Calculated properties

Ag2MgO4 (space group I41/amd) was studied in Boltzmann equation in the hybrid HSE06, where its relative coherence contribution to the lattice thermal conductivity at 300 K (BTE, HSE06) equals 1.89 %, its highest-to-lowest directional ratio of lattice thermal conductivity κl at 300 K obtained by solving the BTE with HSE06 equals 7.29, its HSE06 Boltzmann-transport lattice thermal conductivity κl along the poorest-conducting direction at 300 K equals 4.90 W m-1 K-1, its mean fractional phonon linewidth ⟨Γ/ω⟩ at T = 300 K from HSE06 equals 1.1 % and its directionally averaged HSE06 κL at 300 K equals 25.46 W m-1 K-1.
Within r2SCAN+rVV10, Ba2ThS6 (space group P42/nmc) is found to have a formation energy of -1.95 eV per atom.
Within hybrid DFT (HSE06), AlGeP (space group P3m1) is found to have a calculated band-gap energy of 1.27 eV.
Measurements on GaAs (F-43m) find a volume of 22.59 Å³/atom (diffraction). GaAs was studied in PBEsol, at 300 K with vibrations, where its PBEsol volume at 300 K including vibrational effects equals 22.81 Å3/atom.
Gd2Cu2Sn (space group Cmmm) was studied in r2SCAN, with independent particles, where its 365 nm k value of the film equals 2.39 and its n (film, λ = 365 nm) equals 2.31.
Experimentally, LaLuO3 (Pnma) has an optical gap of 5.6 eV (at an unstated temperature, on a single crystal). LaLuO3 (space group Pnma) was studied in hybrid DFT (HSE06), where its calculated band-gap energy equals 6.33 eV.
Within DFT (r2SCAN), ZrNi4Ge2 (space group P42/mnm) is found to have a calculated band-gap energy of 0.00 eV.
Within DFT (r2SCAN), SrAg4Cd (100) (space group Cmmm) is found to have a workfunction of 3.76 eV.
Within DFT (r2SCAN), BiSc4Te3 (space group P63/mmc) is found to have a volume per atom of 26.1 Å3/atom.
Within DFT (r2SCAN), GdFeO3-type LaTiO3 is found to have a visible light transmission (VLT) at 10 nm film thickness of 77 %, a Q_LSP (−ε′/ε″) at 633 nm of 0.00, an optical reflectance for 633 nm light of 15 %, a reflectance contrast between polarisations at 633 nm of 4 points and an a* − b* of -11.7.
Within Boltzmann equation in the hybrid HSE06, ordered Mg0.5Hg0.5Te (space group R3m) is found to have a relative coherence contribution to the lattice thermal conductivity at 300 K (BTE, HSE06) of 2.71 %, a highest-to-lowest directional ratio of lattice thermal conductivity κl at 300 K obtained by solving the BTE with HSE06 of 1.39, a HSE06 Boltzmann-transport lattice thermal conductivity κl along the poorest-conducting direction at 300 K of 2.01 W m-1 K-1, a mean relative phonon linewidth at 300 K (BTE, HSE06) of 4.01 % and a directionally averaged HSE06 κL at 300 K of 2.53 W m-1 K-1.
ordered Hg0.4Cd0.4Zn0.2Se (30-1) (space group C2) was studied in r2SCAN+rVV10, where its surface energy γ equals 0.42 J/m^2.
Within r2SCAN+U+rVV10, MoOBr3 (space group P21/c) (remark: the magnetic order is undecided) is found to have a maximum atomic magnetic moment μ_max of 0.44 μ_B, a Js of 0.00 T and an energy advantage of parallel spin alignment over the best alternative arrangement of 0.0 meV per magnetic atom.
Within r2SCANh, Mg2HgZn2Se5 (space group I-4m2) (remark: without LO-TO splitting) is found to have a highest-frequency Γ mode without LO–TO splitting of 336 cm-1.
NaGaTe2 (space group I-42d) was studied in HSE06 with spin-orbit coupling, where its calculated band-gap energy equals 2.11 eV.
Within HSE06+D3, HgSnS3 (space group Cmc21) is found to have a calculated min. direct gap of 0.68 eV, a D_calc of 6.30 g cm⁻³ and a ΔE vs. competing phases of 72 meV atom⁻¹.